zinc-blende CdS in F-43m
functional: DFT-PBEsol
calculated density: 4.859 g/cm³
avg. NN distance rNN: 2.522 Å
a-axis lattice constant: 5.823 Å
minimum nearest-neighbour distance for Cd: 2.522 Å
experiment: density = 4.82 g/cm³ (cubic), a = 5.818 Å

indium aluminum phosphide InAlP2 in P-4m2, #115
functional: PBEsol on HSE06 bands with spin–orbit coupling
isotropically averaged electron mobility μe at 300 K: 305.4 cm²/Vs
μe in the basal plane at 300 K: 244.8 cm²/Vs
electron mobility along the c axis at 300 K: 426.5 cm²/Vs
electron mobility μe in the loading direction at T = 300 K: 244.8 cm²/Vs
average electron mobility perpendicular to the stress at 300 K: 335.6 cm²/Vs
μh (300 K, directional average): 183.2 cm²/Vs
experiment: Al0.5In0.5P (alloy, F-43m): electron mobility = 400 cm²/(V s) (1e+17 carriers per cm³, 300 K, n-type, Se-doped)

hafnium platinum silicide HfPtSi in F-43m, #216
functional: DFT-PBEsol
electron band mass: 1.04 m_0

NaCl-type strontia
functional: DFT-PBEsol
calculated density: 5.085 g/cm³
avg. NN distance rNN: 2.567 Å
a-axis lattice constant: 5.134 Å
mean O-site bond distance (CN = 6): 2.567 Å
experiment: density = 4.99 g/cm³ (cubic, single crystal, 300 K), a = 5.144 Å (rock-salt)

LuH2 in Fm-3m, on the lattice of ScH2
functional: DFT-PBEsol
bulk resistivity at room temperature: 9.4 μΩ cm
experiment: unstrained LuH2 (cubic fluorite, Fm-3m): resistivity = 9.3 μΩ cm (295 K, four-probe resistivity)

CuRh intermetallic in P-3m1, #164
functional: DFT-PBE
density of states within about 0.2 eV of the Fermi energy: 1.084 states/eV per atom
Fermi-surface average of vF: 3.416 10⁵ m/s

B2 lithium iodide
functional: DFT-PBEsol
mean high-frequency relative permittivity: 4.490
mean long-wavelength refractive index: 2.119
ne − no: 0.000
experiment: LiI (Fm-3m): electronic permittivity = 3.89 (low temperature), refractive index = 1.955 (at 589.3 nm)

SiGe in P-6m2, +3.6% biaxial strain in the (0001) plane, other dimensions held
functional: DFT-PBE
calculated band-gap energy: 0.00 eV
experiment: Si0.5Ge0.5 (alloy, amorphous): optical gap = 1.43 eV (film, hydrogenated a-Si,Ge:H, about 50 at.% Ge, magnetron sputtered, Tauc plot)

CuAu-ordered Ga2PAs, +0.75% biaxial strain in the (001) plane
functional: PBE0@PBE
calculated Eg (direct): 2.475 eV
experiment: GaP0.5As0.5 (alloy, F-43m): smallest direct gap = 2.04 eV (polycrystal, 1e+17 carriers per cm³, 300 K, electroreflectance)

α-beryllium sulphate, +2% biaxial strain in the (001) plane
functional: DFT-PBEsol
a-axis lattice constant: 4.618 Å
unit cell dimension c: 6.855 Å
calculated density: 2.386 g/cm³
avg. NN distance rNN: 1.505 Å
minimum first-shell distance around Be: 1.625 Å
distance from Be to its farthest first-shell neighbor: 1.625 Å
experiment: unstrained BeSO4 (I-4): a = 4.49, c = 6.9 Å (diffraction); unstrained BeSO4 (tetragonal, I-4): density = 2.5 g/cm³ (298 K)

niobium tungsten carbide NbWC in P4/nmm, #129
functional: SevenNet-0 (machine-learned potential)
compression modulus: 273 GPa

dimanganese boride in I4/mcm, #140, on the lattice of Ni2B
functional: DFT-PBEsol
density of states within about 0.2 eV of the Fermi energy: 0.942 states/eV per atom